Computed values

| Formula | Symmetry | Case | Method | Remark | Calculated smallest valence-to-conduction band gap at the same k-point [eV] | experiment |
|---|---|---|---|---|---|---|
| ordered InSe0.5S0.5 | R3m | +0.75% (0001) biaxial strain | HSE06@PBE | doubtful: the step to a band edge, which was taken from another method's bands, may not hold here | 0.734 | - |
| zinc metastannate | C2/m | uniaxially strained by +3% along [001], zero transverse strain | PW91 | - | 0.455 | unstrained ZnSnO3 (R-3): optical gap = 3.7 eV (at an unstated temperature, by optical absorption) |
| YScAl2O6 | I-42m | - | RPBE | - | 3.051 | - |
| indium aluminum oxide InAlO3 | P63/mmc | at the lattice parameters of LuAlO3 | DFT-PBEsol | - | 2.350 | - |
| silicon dioxide | P42/mnm | at the lattice parameters of GeO2 | GW (G0W0 from PBE) | - | 4.743 | - |
| ordered Mg0.2Zn0.8O | R3m | -0.5% (0001) biaxial strain | PBEsol0 | - | 3.320 | Mg0.2Zn0.8O (alloy, Fm-3m): smallest direct gap = 4.73 eV (film, abstract says band gap) |
| CdSn2O3 | C2/m | -1.2% uniaxial strain along [010] | r2SCAN+D3(BJ)-ATM | - | 2.006 | - |
| ordered Mg0.5Hg0.5S | R3m | -1.5% (0001) biaxial strain | vdW-DF-cx | - | 0.876 | - |
| karrooite (magnesium dititanate) | - | - | LDA+U | - | 3.287 | band gap = 3.6 eV (298 K) |
| Hf3TiO8 | P-4m2 | - | hybrid DFT (HSE06) | - | 3.835 | - |
| magnesium orthotitanate | P4122 | -1.5% (001) biaxial strain | DFT (LDA) | - | 3.516 | - |
| fluorite titania | Fm-3m | - | HSEsol | - | 3.319 | TiO2 (anatase, I41/amd): smallest direct gap = 3.5 eV |
| NaAgClBr | R3m | +0.75% biaxial strain in the (0001) plane | MS2 | - | 2.760 | - |
| ordered InP0.75As0.25 | Cm | - | HSE06@PBE | - | 1.017 | - |
| arsenic tritelluride | - | 2D sheet, uniaxially strained by -0.75% along a shortest lattice vector | hybrid DFT (HSE06) | - | 1.254 | - |
| Na2CaOF2 | P4/mmm | +1% biaxial strain in the (001) plane | HSE06@PBE | - | 3.758 | - |
| BaOPbS | R3m | +2% uniaxial deformation along [0001] | HSE06@PBE | - | 2.776 | - |
| ordered Mg0.5Zn0.5O | P-4m2 | - | hybrid DFT (HSE06) | - | 3.411 | Mg0.5Zn0.5O (alloy, P63mc): band gap = 4.5 eV (film) |
| AlBN3Y | Cmcm | - | rev-vdW-DF2 | - | 1.612 | - |
| ordered AlP0.5As0.5 | P-4m2 | - | GW (G0W0 from PBE) | - | 2.121 | - |
| zinc-blende ZnS | F-43m | - | GW (G0W0 from LDA) | - | 3.152 | band gap = 3.66 eV (zincblende, 300 K, direct) |
| α-O8P2Sr3 | R-3m | +1% uniaxial deformation along [11-20] | DFT (LDA) | - | 5.609 | - |
| rubidium lanthanum tin oxide RbLaSn2O6 | P4/mmm | +1.5% (100) biaxial strain | r2SCAN+D3(BJ) | - | 2.318 | - |
| copper indium aluminum oxide Cu2InAlO4 | P2/m | -2.4% biaxial strain in (001), no Poisson relaxation | DFT (LDA) | - | 1.132 | - |
| yttrium sesquichloride | C2/m | +2.4% (001) biaxial strain | HSE06@PBE | - | 1.365 | Y2Cl3 (C2/m): optical gap = 1.14 eV (at room temperature, from optical reflectance, on a pressed powder) |
| In2GaAlS6 | R3 | - | HSE06@PBE | - | 1.680 | - |
| wurtzite boron phosphide | - | - | HSEsol | - | 3.599 | BP (F-43m): smallest direct gap = 4.25 eV (film, photo- and electroreflectance) |
| 3R-CuO2Rh | - | - | DFT (LDA) | - | 0.974 | - |
| Y2Al5GaN8 | P4/mmm | - | DFT-PBEsol | - | 1.838 | - |
| Ga4PAs3 | P3m1 | at 4.5 GPa | HSE06@PBE | - | 1.492 | Ga4PAs3 (alloy, F-43m): band gap = 1.72 eV (film, photoluminescence) |
| bismuth telluride iodide | - | 2D sheet, +1.5% equibiaxial in-plane strain | DFT (LDA) | - | 1.931 | - |
| InSb3S6 | R3m | +4.5% shear strain between [11-20] and [1-100] | PBE+D3(BJ) | - | 0.384 | - |